Ru-In compound RuIn3 (No. 136) / AM05 / computed band gap E_g 0.3 eV
rhodium (No. 229) / PBEsol+DMFT / largest persistent d-electron local moment in the paramagnet 0.297 μ_B / largest instantaneous d-electron local moment 1.337 μ_B / quasiparticle mass renormalisation 1.419
lithium potassium aluminum chloride LiK2AlCl6 (No. 225) / rSCAN / computed lowest direct band-gap energy E_dir 4.805 eV
La2Ge2Se (R-3m), +1.5% shear strain between [0001] and [11-20] / r2SCAN+SOC / N(E) within ~0.2 eV of E_F 0.349 states/eV per atom
YClBr2 (C2/m) / DFT (LDA) (remark: without LO-TO splitting) / highest optical phonon frequency at Γ 266 cm-1
Sc2HfVO (P4/mmm) / AM05 (remark: not the ground state) / N(E) within ~0.2 eV of E_F 0.940 states/eV per atom / degree of spin polarisation around E_F -23.69 % / largest on-site spin moment 1.028 μ_B
Ta2NbRh9 (P-3m1) / DFT (LDA) / N(E) within ~0.4 eV of E_F 0.610 states/eV per atom
ordered In0.25Ga0.75As (No. 25) / r2SCAN+D4 / atomic volume 24 Å^3/atom
alpha-bismuth telluride, at 1.5 GPa / PET-OMAD-S+D3(BJ) (machine-learned potential) / atomic volume 31 Å^3/atom; vs experimental value: Bi2Te3 (R-3m) at ambient pressure: volume = 33.95 Å³/atom (diffraction)
BeZn3S2Se2 (Cmm2), -1% biaxial strain in the (001) plane / PET-OMat-S (machine-learned potential) / atomic volume 20 Å^3/atom
Sc2SiGeS6 (No. 146), on the lattice of Sc2SiGeSe6 / MACE-MPA-0+D3(BJ) (machine-learned potential) (remark: without LO-TO splitting) / highest optical phonon frequency at Γ 468 cm-1
platinum lead fluoride PtPbF6 (No. 148) / DFT-PBEsol / C13 11.50 GPa / C33 33.10 GPa / C44 19.76 GPa / polycrystalline P-wave velocity 1.902 km s⁻¹ / polycrystalline shear wave velocity 1.176 km s⁻¹ / Debye temperature from elastic wave velocities 152.2 K
VCu3S3Se (No. 160) / DFT-PBEsol / lowest optical phonon frequency at Γ (imaginary shown as negative) 88.20 cm-1 / relative permittivity ε_r (electronic contribution, averaged over directions) 7.915 / orientation-averaged phonon thermal conductivity at 300 K 10.71 W/m-K / phonon thermal conductivity κ_ph in the plane normal to c at 300 K 10.20 W/m-K / c-axis lattice thermal conductivity at 300 K 11.73 W/m-K / average lattice thermal conductivity of the isotopically pure crystal at 300 K 11.00 W/m-K
dhcp Pd (P63/mmc) / AM05 (remark: doubtful) / N(E) within ~0.2 eV of E_F 2.161 states/eV per atom
Cd3HgZn2Te6 (Cm) / rev-vdW-DF2 / conduction-band effective mass 0.03 m_0
Sr2P2O7 (C2/m) / optB88-vdW / atomic volume 15 Å^3/atom; vs experimental value: Sr2P2O7 (Pna21): volume = 14.42 Å³/atom (diffraction)